Computed values

beta-GaS [P63/mmc], +3% uniaxial strain along [11-20], other dimensions held; r²SCAN+D3(BJ) (remark: without LO-TO splitting); top zone-centre optical mode 357 cm⁻¹ [measured: unstrained GaS (β, P63/mmc): highest zone-centre phonon 360.7 cm⁻¹ (293 K, A1g, Raman-active modes, Raman scattering)]
Al4GaN2P3 [I-4m2, no. 119], biaxially strained by -1.6% in the (001) plane; HSE06; computed lowest direct band-gap energy E_dir 0.410 eV; energy difference ΔE with respect to the unstrained lattice 4.497 meV per atom; ⟨σ∥⟩ (tension positive) -2.978 GPa
Cd2ZnBeSeTe3 [Amm2, no. 38]; r2SCAN; enthalpy of formation -0.56 eV/atom
ZnCd3STe3 [Cm]; PBEsol+D3; volume per atom 29.4 Å³/atom
ZnY2GeO6 [R-3]; RS-DDH; computed lowest direct band-gap energy E_dir 6.131 eV
Ga2Ni2YMg [C2/m, no. 12]; PBEsol+DMFT; largest long-lived d-shell local moment in the paramagnetic state 0.041 μ_B; largest instantaneous d-shell magnetic moment 0.968 μ_B; quasiparticle mass enhancement 1.153
CsCl-type InRh [Pm-3m, no. 221]; SCAN; avg. Fermi velocity vF 3.853 10⁵ m/s
Na2Cd2F4BrCl [I4mm]; r2SCAN; calculated density 3.866 g/cm³; average nearest-neighbor distance 2.292 angstrom; length of lattice vector a 5.731 angstrom; unit-cell edge length c 12.09 angstrom; average distance from the Na site to its 4 nearest neighbors 2.360 angstrom
Al3Rh2Nb [P4/mmm, no. 123]; PBEsol+DMFT; largest long-lived d-shell local moment in the paramagnetic state 0.047 μ_B; largest instantaneous d-shell magnetic moment 1.711 μ_B; quasiparticle mass enhancement 1.088
h-Al2Ti, biaxially strained by -1% in the (100) plane; PET-MAD-S 1.6 (machine-learned potential) (remark: without LO-TO splitting); top zone-centre optical mode 362 cm⁻¹
Ti3TaIn2 [P4/mmm], at 2.5 GPa; LAK; volume per atom 19.0 Å³/atom
Al2PtHf6 [P-62m, no. 189], biaxially strained by -2% in the (11-20) plane; r2SCAN; length of lattice vector a 7.832 angstrom; unit-cell edge length c 3.271 angstrom; calculated density 12.39 g/cm³; average nearest-neighbor distance 2.805 angstrom; d_min(Hf–first shell) 2.680 angstrom; distance from Hf to its farthest first-shell neighbor 3.284 angstrom [measured: unstrained Al2PtHf6 (P-62m): a = 7.905, c = 3.344 Å (polycrystal, X-ray powder diffraction)]